First-principles data

ZrSi5N8 (Pm), ε_biax = -2.4% in the (100) plane | GFN1-xTB (tight binding) | atomic volume 11.7 Å³/atom
AlB3N2P2 (Imm2) | PET-OMat-S+D3(BJ) (machine-learned potential) | atomic volume 13.8 Å³/atom
Sn3GeO8 (Cmmm), under uniaxial strain of -1% in the [010] direction | PET-OMAD-S (machine-learned potential) | atomic volume 11.4 Å³/atom
GeSb2SeTe3 (Cm), -2% biaxial strain in the (010) plane | DFT-LDA | atomic volume 27.6 Å³/atom
TiSi2O6 (C2) | DFT (PBEsol) | atomic volume 14.6 Å³/atom
Ag3Cu3SnBi (Pmm2) | DFT (PBE) | atomic volume 18.2 Å³/atom
C54 TiSi2, under uniaxial strain of -2% in the [001] direction | DFT (PBEsol) | atomic volume 13.7 Å³/atom [expt.: unstrained TiSi2 (Fddd): volume 14.14 Å³/atom (diffraction)]
Sb2WO6 (Aea2) | DFT-LDA | atomic volume 13.1 Å³/atom [expt.: Sb2WO6 (P-1): volume 14.04 Å³/atom (295 K, diffraction)]
B2 ScRu (Pm-3m) | DFT (r2SCAN) | atomic volume 16.4 Å³/atom [expt.: volume 16.43 Å³/atom (diffraction)]
Ba2ZnTeO6 (Fm-3m), ε_biax = -1% in the (001) plane | DFT (PBEsol) | atomic volume 13.4 Å³/atom
WHfS3Se (P3m1) | DFT-LDA | atomic volume 19.3 Å³/atom
W2NbCN2 (Cm), Cm-type order, 56% pairs of dissimilar atoms | DFT (r2SCAN) | atomic volume 11.2 Å³/atom
HfMoN2 (P-3m1) | DFT-LDA | atomic volume 10.5 Å³/atom
Ni2GeSi (Pmn21) | MACE-MPA-0 (machine-learned potential) | atomic volume 12.8 Å³/atom
hcp Ru (P63/mmc), at 7.5 GPa | DFT-LDA | atomic volume 12.9 Å³/atom [expt.: Ru (P63/mmc) at ambient pressure: volume 13.55 Å³/atom (diffraction)]
CoAuGe2 (Pmn21), under uniaxial strain of -3% in the [100] direction | PET-OMat-S (machine-learned potential) | atomic volume 15.9 Å³/atom
TiGe2O6 (C2) | DFT (PBE) | atomic volume 16.1 Å³/atom
SnO2 (Fd-3m) | DFT (PBE) | atomic volume 29.5 Å³/atom [expt.: SnO2 (P42/mnm): volume 11.91 Å³/atom (diffraction)]
Na2CuClBr2 (P3m1) | RPBE+D3 | atomic volume 23.4 Å³/atom
Cr2PCl (P-4m2) | BLYP | atomic volume 23.3 Å³/atom
BaCuGaP2 (I-4m2), +1% uniaxial strain along [100] | DFT (PBEsol) | atomic volume 19.8 Å³/atom
WVCN (I-4m2) | PET-OMat-S (machine-learned potential) | atomic volume 9.7 Å³/atom
Co (Fm-3m) | DFT (r2SCAN) | atomic volume 10.9 Å³/atom [expt.: volume 11.17 Å³/atom (diffraction)]
Ni2TeCS2 (P21), ε_biax = -0.5% in the (001) plane | DFT (PBE) | atomic volume 15.8 Å³/atom
cubic LaAlO3 (Pm-3m), +3% biaxial strain in the (111) plane | DFT (PBEsol) | atomic volume 11.3 Å³/atom [expt.: unstrained LaAlO3 (Pm-3m): volume 11.11 Å³/atom (diffraction)]
Ba2ZrRuO6 (Fm-3m) | SevenNet-0 (machine-learned potential) | atomic volume 14.3 Å³/atom
K2ReF4Cl2 (P4/mmm), P = 6 GPa | SevenNet-l3i5 (machine-learned potential) | atomic volume 16.3 Å³/atom
ZrCu2Cd (Fm-3m) | DFT (PBE) | atomic volume 16.5 Å³/atom
FeCoMn2 (F-43m) | DFT (PBE) | atomic volume 11.4 Å³/atom
TaNb3N4 (P-6m2), under uniaxial strain of +1.5% in the [0001] direction | PET-OMAD-S (machine-learned potential) | atomic volume 10.8 Å³/atom
CuGaSSe (Pmm2), ε_biax = +2% in the (001) plane | PET-OMAD-S+D3(BJ) (machine-learned potential) | atomic volume 19.4 Å³/atom
HfZrNi2Al2 (Amm2), ε_biax = +1% in the (001) plane | PET-OMat-S (machine-learned potential) | atomic volume 16.0 Å³/atom